Computed values

Compound  Space group  Case  Functional  Remark  Theoretical minimum direct energy gap [eV]  expt.
baddeleyite (O2Zr)  -  (010) slab, 5.2 Å slab  vdW-DF-cx  -  2.386  bulk O2Zr (monoclinic, P21/c): smallest direct gap = 5.3 eV (electron energy loss spectroscopy)
MgO2Zn(11-20) slab  P3m1  6.6 Å slab  HSE06@PBE  -  3.921  MgO2Zn (alloy, P63mc): band gap = 4.5 eV (film)
HfO4Zr  P21  -  HSE06@PBE  -  5.747  -
ZrTiO4  P2/c  -  HSE06 hybrid DFT  -  4.468  ZrTiO4 (alloy, Pbcn): band gap = 3.65 eV (diffuse reflectance at room temperature)
CdO3Sn(100) slab  C2/m  11.6 Å slab  DFT (PBE)  -  0.874  bulk CdO3Sn (Pnma): band gap = 3.0 eV (powder)
BiSbSeTe2  R3m  ultrathin sheet, 2-layer  HSE06@PBE  -  0.737  -
AlAs3Ga2  P3m1  -  WC  -  0.798  -
AlInPSb(11-20) slab  R3m  6.3 Å slab  RPBE  doubtful: the gap is so narrow that the bands may be crossed or inverted  0.137  -
GeO4Ti(001) slab  P21/c  7.4 Å slab  HSE06 hybrid DFT  -  3.616  -
sinoite (N2OSi2)  -  -  HSE06 hybrid DFT  -  6.449  -
SSb6Se4Te4  Cm  ultrathin sheet, 2-layer  r2SCAN+D3(BJ)  -  0.588  -
3R-S2W  -  ultrathin sheet, 3-layer  r2SCAN+D3(BJ)  -  1.853  bulk S2W (3R, R3m): smallest direct gap = 2.06 eV (77 K, A exciton transition energy, exciton binding not added)
AlBr4Cs(100) slab  Pnma  12.6 Å slab  HSE06 hybrid DFT  -  5.580  -
N2SiZn(11-20) slab  R3m  7.7 Å slab  HSE06@PBE  -  2.500  -
S2TlY(11-20) slab  R-3m  7.9 Å slab  r2SCAN meta-GGA  -  2.572  -
BiSb3STe5  Cm  -  PBE+D3(BJ)  doubtful: the gap is so narrow that the bands may be crossed or inverted  0.302  -
HfMgO5Ti(001) slab  C2/m  10.1 Å slab  DFT (PBEsol)  -  2.112  -
MoSeTe  P-3m1  ultrathin sheet, 2-layer  rev-vdW-DF2  -  1.261  -
GeSi3Sn2(100) slab  Imm2  4.1 Å film with H-terminated surfaces  DFT (PBEsol)  -  1.360  -
BrHOPb(100) slab  Pnma  3.6 Å slab  HSE06 hybrid DFT  -  3.841  -
PbSnO2  Pmma  -  revTPSS  -  0.310  -
InYAl2N4  P3m1  -  PBE0@PBE  -  3.125  -
RbTlSnF6  P3m1  -  HSE06 hybrid DFT  -  6.392  -
AsGa3P2(010) slab  Imm2  11.8 Å slab  HSE06@PBE  -  2.061  -
GeO4Zr(010) slab  Cmmm  16.9 Å slab  HSE06@PBE  -  2.794  -
ZrSSe  P3m1  sheet, 3 layers  PBE+D3(BJ)  -  1.170  -
Cd2MgSeTe2  P3m1  -  HSE06@PBE  -  1.481  -
2H-SiC  P63mc  (10-10) surface, 5.4 Å film, hydrogen-capped  r2SCAN meta-GGA  -  3.938  bulk SiC (3C, F-43m): smallest direct gap = 6.0 eV (298 K)
rock-salt BrCs(001) slab  -  3.6 Å slab  HSE06 hybrid DFT  -  5.086  bulk BrCs (Pm-3m): band gap = 7.3 eV
perovskite GeMgO3  Pnma  -  DFT-LDA  -  2.949  GeMgO3 (Pbca): optical gap = 5.68 eV (polycrystal, 295 K, diffuse reflectance)
beta-Ge3N4  P63/m  (0001) surface, 6.2 Å film  PBE0@PBE  -  3.146  -
Cd2SeTe  P3m1  -  GLLB-SC  -  0.957  -